HSE06@PBE predicts that spinel Si₃N₄ (+0.8% equibiaxial strain in (001)) has a calculated direct gap Eg,dir of 4.590 eV. In the lab, unstrained Si3N4 (c (cubic), Fd-3m) shows a band gap of 4.8 eV.
PBE+D3 gives orthorhombic Ga₂Al₂Sb₃As [Amm2, #38] (remark: doubtful: it includes the strain energy of another functional's geometry) a configurational energy (Fmm2 ordering taken as zero) of -1.186 meV/atom.
r²SCAN gives ScGaO3 [R32] a CBM effective mass of 0.48 mₑ.
SCAN gives In2Ga3N5 [R3m] (+2% biaxial strain in the (0001) plane) a calculated direct gap Eg,dir of 0.459 eV. Measurements on In2Ga3N5 (alloy, P63mc) find a band gap of 2.05 eV (film, optical transmission).
optB88-vdW predicts that rhombohedral InGaAsSb [R3m, #160] (+2% equibiaxial strain in (101̄0)) has a calculated energy band gap of 0.00 eV.
r²SCAN predicts that Hf2SnSiO8 [I-4m2] has a CBM effective mass of 0.59 mₑ.
CHGNet 0.3.0+D3(BJ) (machine-learned potential) gives Ba3Ti2SnO9 [Cmmm] (at 5 GPa) a cell volume per atom of 13.0 A^3/atom.
PBEsol predicts that rhombohedral In₄GaAsSb₄ [R3̄m, #166] (under an applied pressure of 1 GPa) has a cell volume per atom of 25.2 A^3/atom.